TiMoN₂ in P3̄m1, No. 164 by GGA-PBE (remark: without LO-TO splitting) -> highest zone-center phonon 593 cm⁻¹
TaVS₅ in Pm, No. 6 by PET-OMAD-S (machine-learned potential) (remark: without LO-TO splitting) -> highest zone-center phonon 425 cm⁻¹
hcp copper, under biaxial strain of -1% in the (0001) plane by EAM (force field) (remark: without LO-TO splitting) -> highest zone-center phonon 262 cm⁻¹
ZrTaNb₄N₆ in C2/m, No. 12 by PET-OMat-S (machine-learned potential) (remark: without LO-TO splitting) -> highest zone-center phonon 587 cm⁻¹
omeiite (OsAs₂), (010) biaxial strain, ε_∥ = +1.5%, ε_⊥ = 0 by LDA (remark: without LO-TO splitting) -> highest zone-center phonon 313 cm⁻¹
Ca₆PBiCl₆ in P4/mmm, No. 123 by GGA-PBE (remark: without LO-TO splitting) -> highest zone-center phonon 313 cm⁻¹
Pt₃NiGe₂Si₂ in Pm, No. 6 by SevenNet-0 (machine-learned potential) (remark: without LO-TO splitting) -> highest zone-center phonon 326 cm⁻¹
1T-hafnium disulphide by LDA (remark: without LO-TO splitting) -> highest zone-center phonon 335 cm⁻¹; vs experiment: highest zone-centre phonon = 338 cm⁻¹ (Raman at room temperature)